Computed values

compound & space group & case & experimental value & theory & remark & result \\
\hline
Zr$_3$Si$_5$C$_4$Ge$_4$ & Pm & - & - & DFT-PBE & doubtful: it includes the strain energy of another functional's geometry & formation energy -0.02 eV/atom \\
TiNiSi2 & P4/mmm & - & - & DFT-PBEsol & - & lattice constant a 3.777 Å; lattice constant c 3.501 Å; density 5.412 g/cm³; mean distance to the nearest neighbour 2.575 Å; shortest distance from Ni to its first shell of neighbours 2.575 Å; longest distance from Ni to its first shell of neighbours 2.670 Å \\
CdHgPCl & Pmm2 & under biaxial strain of -1.2% in the (010) plane & - & PBE+D3(BJ) & - & volume 27.6 Å³/atom \\
Ba$_2$ZrRuO$_6$ & Fm$\bar{3}$m & same cell size and shape as Ba$_2$TiRuO$_6$ & - & DFT-PBEsol & - & mean distance to the nearest neighbour 2.121 Å; mean distance from the Zr site to its 6 nearest neighbours 2.030 Å \\
GaAs & P6$_3$/mmc & - & - & DFT-r2SCAN & - & density of states at the Fermi level 0.367 states/eV per atom; mean Fermi velocity 8.395 10⁵ m/s; energy relative to the zinc blende structure 454.9 meV/atom \\
VMo3P4 & Pmm2 & +3% uniaxial strain along [001], other dimensions held & - & LAK & - & density of states within about 0.2 eV of the Fermi level 0.542 states/eV per atom \\
TaNbO5 & Pm & -1% uniaxial strain along [100] & - & DFT-PBEsol & - & longest distance from Ta to its first shell of neighbours 2.174 Å; mean transverse strain 0.308 % \\
AlNa3CSe & #46 & +2% biaxial strain in the (001) plane & - & DFT-PBEsol & - & hole mass (harmonic mean over directions) 1.747 m_e; energy relative to the unstrained cell 2.431 meV/atom; mean in-plane stress, positive in tension 1.038 GPa \\
ordered Hf$_{0.5}$Zr$_{0.5}$VSi$_2$ & Pm & - & - & DFT-PBEsol & - & volume 14.9 Å³/atom \\
rock-salt NaF & Fm-3m & - & static permittivity 5.05 (tabulated) & DFT-PBE & - & static dielectric constant 5.4 \\
GeSi$_2$O$_6$ & C222 & uniaxial strain ε = -0.5% along [001] & - & PBE0 & - & calculated band gap 7.43 eV \\
KLaSn$_2$O$_6$ & P4/mmm & under biaxial strain of +3% in the (001) plane & - & DFT-r2SCAN & - & lattice constant a 4.176 Å; lattice constant c 8.035 Å; density 6.060 g/cm³; mean distance to the nearest neighbour 2.210 Å; shortest distance from O to its first shell of neighbours 1.991 Å; longest distance from O to its first shell of neighbours 2.106 Å \\
BiCl$_3$ & Pm$\bar{3}$m & under biaxial strain of +1% in the (001) plane & - & DFT-PBEsol & doubtful: the k-mesh, or the interpolation on it, may be too coarse & mean electronic relative permittivity 5.055; long-wavelength refractive index (mean over directions) 2.248 \\
ordered W$_{0.75}$Mo$_{0.25}$S$_2$ & P$\bar{6}$m2 & under an applied pressure of 1.5 GPa & - & PBE+D3(BJ) & - & electron effective mass 0.52 m_e \\
GeBi$_2$Se$_2$Te$_2$ & I$\bar{4}$m2 & - & - & DFT-r2SCAN & - & volume 30.1 Å³/atom \\
Mg$_2$CuCd & Fm$\bar{3}$m & - & - & SCAN & - & formation energy -0.13 eV/atom \\